rhombohedral neodymium aluminate | r²SCAN+D3 | unit-cell edge length a: 5.318 Å | unit cell dimension c: 12.874 Å [experiment: a = 5.339, c = 12.996 Å (diffraction)]
calcium aluminum tantalum oxide Ca2AlTaO6 (P21/c) | r²SCAN0 | unit-cell edge length a: 5.339 Å | lattice parameter b: 5.394 Å | unit cell dimension c: 9.257 Å | crystallographic angle β: 125.09 deg
Cs2HfF6 (cesium hexafluorohafnate) (P-3m1) | HSEsol | unit-cell edge length a: 6.337 Å | unit cell dimension c: 4.974 Å [experiment: a = 6.39, c = 5 Å (diffraction)]
δ-MoN (P63mc) | optB88-vdW | unit-cell edge length a: 5.757 Å | unit cell dimension c: 5.669 Å [experiment: a = 5.725, c = 5.608 Å (hexagonal, N superlattice)]
CsCl-type CsI (Pm-3m) | HSEsol | unit-cell edge length a: 4.537 Å [experiment: a = 4.56 Å (CsCl type (B2), 298 K)]
Na2O2 (sodium peroxide) (P-62m) | r²SCAN+D3 | unit-cell edge length a: 6.112 Å | unit cell dimension c: 4.402 Å [experiment: a = 6.208, c = 4.46 Å (diffraction)]
CsSbSe2 (P21/c) | AM05 | unit-cell edge length a: 7.848 Å | lattice parameter b: 10.193 Å | unit cell dimension c: 7.492 Å | crystallographic angle β: 102.54 deg
VNa3B6O13 (P212121) | revPBE+D3 | unit-cell edge length a: 7.687 Å | lattice parameter b: 10.245 Å | unit cell dimension c: 12.491 Å [experiment: a = 7.736, b = 10.188, c = 12.57 Å (273 K, diffraction, on the paper's own axes)]
cesium thulium zinc telluride CsTmZnTe3 (Cmcm) | rev-vdW-DF2 | unit-cell edge length a: 4.361 Å | lattice parameter b: 16.707 Å | unit cell dimension c: 11.515 Å [experiment: a = 4.347, b = 16.712, c = 11.516 Å (153 K, diffraction, on the paper's own axes)]
IrSi3 (iridium trisilicide) (P63mc) | DFT-PBE | unit-cell edge length a: 4.778 Å | unit cell dimension c: 6.425 Å [experiment: a = 4.354, c = 6.628 Å (hexagonal IrSi3 type, powder)]
PbCuAsS3 (Pmn21) | rVV10 | unit-cell edge length a: 7.770 Å | lattice parameter b: 8.186 Å | unit cell dimension c: 8.870 Å [experiment: a = 7.634, b = 8.076, c = 8.737 Å (diffraction, on the paper's own axes)]
DyFeO3 orthoferrite | PBE+D3 | unit-cell edge length a: 5.634 Å | lattice parameter b: 7.576 Å | unit cell dimension c: 5.247 Å [experiment: a = 5.596, b = 7.629, c = 5.301 Å (293 K, diffraction, on the paper's own axes)]